DFT results

Q: What does SevenNet-l3i5 (machine-learned potential) give for zinc-blende GaSb (space group F-43m)?
A: The volume per atom is 29 Å³/atom.

Q: What does SevenNet-0 (machine-learned potential) give for CuPt-ordered In₂AsSb?
A: The volume per atom is 33 Å³/atom.

Task: estimate the DFT-r2SCAN result for Hf1 Pt1 Si1 (space group Pnma, orthorhombic).
Answer: volume per atom 16 Å³/atom
Experiment gives it a volume of 15.91 Å³/atom (diffraction).

Task: estimate the DFT-PBEsol result for TiFe3N (space group Pm-3m).
Answer: volume per atom 10 Å³/atom

Q: What does GFN1-xTB (tight binding) give for SnCSi10 (space group Cm)?
A: The volume per atom is 20 Å³/atom.

Q: What does PET-OMat-S (machine-learned potential) give for Br2 Cs1 I2 Rb3 (space group I4mm, tetragonal)?
A: The volume per atom is 43 Å³/atom.

Task: estimate the r2SCAN+D3(BJ)-ATM result for TaNbO5 (space group P21/m).
Answer: volume per atom 14 Å³/atom

Task: estimate the vdW-DF result for Cl6 Cs1 In1 Li1 Rb1 (space group R3m, rhombohedral).
Answer: volume per atom 30 Å³/atom

Task: estimate the DFT-PBEsol result for FeCoNi (space group P3m1).
Answer: volume per atom 11 Å³/atom

Q: What does DFT-PBEsol give for tin(IV) nitride (space group I4̄3d, cubic)?
A: The volume per atom is 15 Å³/atom.

Q: What does DFT-PBE give for Na2 Nb1 O6 Ta1 (space group R3m, rhombohedral)?
A: The volume per atom is 13 Å³/atom.

Task: estimate the DFT-r2SCAN result for δ-WN (space group P-6m2).
Answer: volume per atom 10 Å³/atom
Measurements on WN (P-6m2) find a volume of 10.23 Å³/atom (diffraction).

Task: estimate the PET-MAD-S 1.6+D3(BJ) (machine-learned potential) result for S1 Se1 Sn1 (space group C2/m, monoclinic).
Answer: volume per atom 25 Å³/atom

Task: estimate the MACE-MPA-0 (machine-learned potential) result for Bi1 O6 Ru2 Ti1 (space group R3, rhombohedral).
Answer: volume per atom 12 Å³/atom

Task: estimate the DFT-PBEsol result for Al1 As2 Ga3 P1 Sb1 (space group Pm, monoclinic).
Answer: volume per atom 23 Å³/atom

Task: estimate the DFT (LDA) result for SnPtS2Se2 (space group P2/m).
Answer: volume per atom 21 Å³/atom

Q: What does PET-MAD-S 1.6 (machine-learned potential) give for Ba1 S1 Se1 (space group Cc, monoclinic)?
A: The volume per atom is 32 Å³/atom.

Task: estimate the DFT-PBEsol result for C3 Ta1 Zr2 (space group P3̄m1, trigonal).
Answer: volume per atom 12 Å³/atom

Q: What does DFT-PBEsol give for rock salt aluminum nitride?
A: The volume per atom is 8 Å³/atom.
In the lab, AlN (P63mc) shows a volume of 10.43 Å³/atom (diffraction).

Q: What does DFT-PBEsol give for Pb4 S1 Se3 (space group Pm3̄m, cubic)?
A: The volume per atom is 29 Å³/atom.

Q: What does DFT-PBEsol give for Pd1 Pt1 Si2 (space group Pmc2₁, orthorhombic)?
A: The volume per atom is 15 Å³/atom.

Task: estimate the Stillinger-Weber (force field) result for Cd6 S3 Se1 Te2 (space group P31m, trigonal).
Answer: volume per atom 28 Å³/atom

Q: What does DFT-PBE give for Hf1 Mo1 Si8 Ti1 Zr1 (space group P2, monoclinic)?
A: The volume per atom is 15 Å³/atom.

Task: estimate the MACE-MPA-0 (machine-learned potential) result for Ca1 Cd2 Sb2 (space group C2/m, monoclinic).
Answer: volume per atom 30 Å³/atom
In the lab, Ca1 Cd2 Sb2 (P-3m1) shows a volume of 28.44 Å³/atom (diffraction).

Task: estimate the DFT-PBEsol result for Ag2BrCl (space group P4/mmm).
Answer: volume per atom 22 Å³/atom

Q: What does PET-OMat-S (machine-learned potential) give for GaCl2 (space group Pnna)?
A: The volume per atom is 32 Å³/atom.
When it is measured, the volume is 27.92 Å³/atom (diffraction).

Q: What does PET-OMat-S (machine-learned potential) give for cubic Laves phase SrPt₂?
A: The volume per atom is 20 Å³/atom.

Task: estimate the DFT-PBE result for ScAlO3 (space group C2/m).
Answer: volume per atom 11 Å³/atom
In experiments on ScAlO3 (Pnma), the volume is 9.30 Å³/atom (283 K, diffraction).

Q: What does PET-MAD-S 1.6 (machine-learned potential) give for Al1 Ga4 Sb5 (space group Imm2, orthorhombic)?
A: The volume per atom is 29 Å³/atom.

Task: estimate the PET-OMAD-S (machine-learned potential) result for Ca1 Ni2 P2 (space group I4/mmm, tetragonal).
Answer: volume per atom 14 Å³/atom

Q: What does r2SCAN+D3(BJ)-ATM give for Ga4 S2 Se1 Te1 (space group P3m1, trigonal)?
A: The volume per atom is 25 Å³/atom.

Task: estimate the DFT-PBEsol result for Ag6LiInS4 (space group I222).
Answer: volume per atom 23 Å³/atom